At the r2SCAN level, alpha-dicesium molybdate shows a volume of 23.2 A^3/atom. When it is measured, the volume is 23.15 Å³/atom (diffraction).
According to r2SCAN, TaBO4 [I41/amd] has a volume of 8.8 A^3/atom. In experiments on it, the volume is 8.82 Å³/atom (diffraction).